First-principles data

compound & symmetry & system & method & remark & calculated E$_{g}$^dir [eV] & lab value \\
\hline
BAlAsSb & R3m & - & HSE06@PBE & - & 1.897 & - \\
orthorhombic Si$_{2}$GeO$_{6}$ & #21 & +2.4% uniaxial strain along [100], other dimensions held & PBE+D3 & - & 4.243 & - \\
trigonal ordered GeS$_{1.75}$Se$_{0.25}$ & #156 & +3% biaxial strain in the (0001) plane & HSE06 hybrid DFT & - & 1.334 & - \\
BAlNAs & Pmc21 & - & DFT (PBEsol) & doubtful: the gap is so narrow that the bands may be crossed or inverted & 0.355 & - \\
tetragonal Al$_{2}$LuLaO$_{6}$ & #121 & - & HSEsol & - & 5.319 & - \\
trigonal Zn$_{5}$MgSe$_{3}$Te$_{3}$ & #156 & +3.38% shear strain between [11-20] and [0001] & PBE+U & - & 0.806 & - \\
tetragonal lanthanum tantalate & #115 & on the lattice of YTaO4 & HSE06 hybrid DFT & - & 3.428 & - \\
InGaAsSb & P3m1 & - & B3LYP & - & 0.530 & - \\
monoclinic Ga$_{4}$N$_{3}$F$_{3}$ & #5 & on the lattice of Al4N3F3 & DFT-LDA & - & 2.231 & - \\
ilmenite-type LiTaO3 & R-3 & - & HSE06@PBE & - & 6.277 & LiTaO3 (R3c): smallest direct gap 4.9 eV (298 K) \\
Na3LiS4 & P-3m1 & -1.2% biaxial strain in the (0001) plane & mBJ & - & 2.489 & - \\
tetragonal SnCdO$_{2}$ & #129 & - & WC & - & 1.295 & - \\
cubic SnHfSr$_{2}$O$_{6}$ & #225 & - & GW (G₀W₀@PBEsol) & - & 5.744 & - \\
Cd2V2O7 & C2/m & -2.4% biaxial strain in the (001) plane & HSE06 hybrid DFT & - & 4.005 & - \\
MgGeO2 & C2/m & - & HSE06@PBE & - & 3.925 & - \\
tetragonal potassium hexabromostannate & - & +2.4% biaxial strain in the (001) plane, other dimensions held & PBE0@PBE & - & 3.381 & - \\
tetragonal Al$_{2}$BiLaO$_{6}$ & #121 & - & DFT (PBE) & - & 2.692 & - \\
cubic germanium monosulfide & #216 & - & DFT (PBE) & doubtful: the gap is so narrow that the bands may be crossed or inverted & 0.914 & GeS (Pnma): smallest direct gap 1.7 eV (single crystal, 20 K, photoreflectance) \\
orthorhombic tantala & #65 & +1.5% uniaxial strain along [010], other dimensions held & PBE0@PBE & - & 5.256 & unstrained Ta2O5 (Amm2): band gap 4.0 eV (powder, diffuse reflectance) \\
NaCa2Ta3O10 & P4/mmm & - & B3LYP & - & 4.403 & - \\
BN & - & sheet, +1.5% biaxial strain in its plane & non-SCC DFTB+LJ (tight binding) & - & 3.887 & - \\
monoclinic ordered In$_{0.5}$Ga$_{0.375}$Al$_{0.125}$N & #6 & +4.5% shear strain between [001] and [010] & PBE0@PBE & - & 2.013 & - \\
monoclinic ordered Hf$_{0.25}$Zr$_{0.75}$O$_{2}$ & #3 & - & HSEsol & - & 5.882 & - \\
Ti3SiC4 & P-43m & - & DFT (PBE) & - & 0.662 & - \\